Calculated properties

[PW91] LiFe6Ge3Si (R3m, no. 160): DOS within ~0.4 eV of EF = 0.756 states/eV per atom, spin polarization near the Fermi level = -48.12 %, largest atomic spin magnetic moment = 1.699 μ_B
[r²SCAN+rVV10] SnMoS2Se2 (P3m1, no. 156), +0.75% biaxial strain parallel to (0001): DOS within ~0.4 eV of EF = 0.167 states/eV per atom, strain-induced change in total energy = 1.373 meV/atom, avg. in-plane stress (+ = tension) = 1.342 GPa
[r²SCAN+rVV10] AlB2As3 (P3m1, no. 156): DOS within ~0.4 eV of EF = 0.188 states/eV per atom
[PBE] HfZrTi2Si8 (Amm2), +2% biaxial strain in the (001) plane: DOS within ~0.4 eV of EF = 0.298 states/eV per atom
[LDA] Ti3MoSi8 (Amm2): DOS within ~0.4 eV of EF = 0.403 states/eV per atom
[PBE] HfTiV4H8 (I-4), at 4 GPa: DOS within ~0.4 eV of EF = 0.507 states/eV per atom
[SCAN] AgSe (Fm-3m, no. 225): DOS within ~0.4 eV of EF = 0.468 states/eV per atom
[PBEsol] dicopper tin trisulfide (Cm, no. 8), uniaxial strain ∥ [100]: -2%: DOS within ~0.4 eV of EF = 0.353 states/eV per atom, strain-induced change in total energy = 1.434 meV/atom, axial stress under uniaxial loading (tensile positive) = -1.138 GPa
[r²SCAN] Zr3Si5C4Ge4 (Pm, no. 6): DOS within ~0.4 eV of EF = 0.274 states/eV per atom
[PBE+D3(BJ)] Re2WTiTe8 (Pm): DOS within ~0.4 eV of EF = 0.451 states/eV per atom
[PBE] MgFeO2 (Pmmm, no. 47), +1% (001) biaxial strain, out-of-plane dimension fixed (remark: doubtful): DOS within ~0.4 eV of EF = 0.644 states/eV per atom
[PBE] NiGa4 (I4/mmm, no. 139): DOS within ~0.4 eV of EF = 0.438 states/eV per atom
[PBE] ReNiP (Pnma): DOS within ~0.4 eV of EF = 0.587 states/eV per atom
[PBEsol] Li4Fe4As3Bi (P4mm, no. 99), ferromagnetic: DOS within ~0.4 eV of EF = 0.672 states/eV per atom, spin polarization near the Fermi level = -28.32 %, largest atomic spin magnetic moment = 0.398 μ_B
[r²SCAN] YCu4Al8 (I4/mmm, no. 139), -1.5% biaxial strain parallel to (001): DOS within ~0.4 eV of EF = 0.233 states/eV per atom
[revTPSS] WMoN2 (P63/mmc): DOS within ~0.4 eV of EF = 0.389 states/eV per atom
[PBEsol] LiZnC12 (P6/mmm, no. 191): DOS within ~0.4 eV of EF = 0.134 states/eV per atom
[LDA] Ta5MoC3N3 (P3m1, no. 156), uniaxial strain ∥ [11-20]: -1%: DOS within ~0.4 eV of EF = 0.341 states/eV per atom, strain-induced change in total energy = 1.825 meV/atom, axial stress under uniaxial loading (tensile positive) = -5.836 GPa
[LDA] ScBP2 (Cm): DOS within ~0.4 eV of EF = 0.232 states/eV per atom
[PBE] MoGeSi (Pnma), +2.4% biaxial strain in the (001) plane, other dimensions held: DOS within ~0.4 eV of EF = 0.120 states/eV per atom
[revPBE] Ba3TaTi2O9 (P4/mmm, no. 123) (remark: doubtful): DOS within ~0.4 eV of EF = 0.195 states/eV per atom
[r²SCAN] NbMo7N8 (P3m1, no. 156), uniaxial strain ∥ [0001]: -3%: DOS within ~0.4 eV of EF = 0.400 states/eV per atom
[PBEsol] Co2Ni3Si10 (R-3m, no. 166), +1.6% biaxial strain parallel to (0001): DOS within ~0.4 eV of EF = 0.238 states/eV per atom, strain-induced change in total energy = 6.564 meV/atom, avg. in-plane stress (+ = tension) = 5.056 GPa
[PBE] ScFeGe (P-62m, no. 189), ferromagnetic: DOS within ~0.4 eV of EF = 0.954 states/eV per atom, spin polarization near the Fermi level = -44.70 %, largest atomic spin magnetic moment = 1.981 μ_B; vs measured: ScFeGe (hexagonal Fe2P-type, P-62m): ordered moment = 0.53 μB (single crystal, for Fe, 4 K, single-crystal neutron diffraction)